Ti1 W4 (space group I4/m, No. 87) / r2SCAN / volume per atom 15.8 Å³/atom
Ge2 Ir1 La1 Mg1 (space group I-4m2, No. 119), uniaxial strain ∥ [001]: +2.4% / TPSS / volume per atom 19.9 Å³/atom
As4 Ga7 N3 (space group R3m, No. 160) / r2SCAN / volume per atom 17.6 Å³/atom
Cu6 Sn1 (space group R-3m, No. 166), (10-10) biaxial strain, ε = +0.75% / SOGGA / volume per atom 12.7 Å³/atom
DySH (space group P-6m2) / r2SCAN / volume per atom 15.0 Å³/atom
As1 In4 N1 P2 (space group P-4m2, No. 115), ordered Pmm2 structure with 57% unlike-atom pairs / PBEsol / volume per atom 23.1 Å³/atom
KRb5Cu2Br4 (space group C2/m) / r²SCAN+SOC / volume per atom 41.3 Å³/atom
C12H11Cl3CoN6 (space group P-1, No. 2), P = 0.5 GPa / SevenNet-0+D3(BJ) (machine-learned potential) / volume per atom 10.7 Å³/atom; vs experiment: C12H11Cl3CoN6 (P-1) at ambient pressure: volume = 11.87 Å³/atom (100 K, diffraction)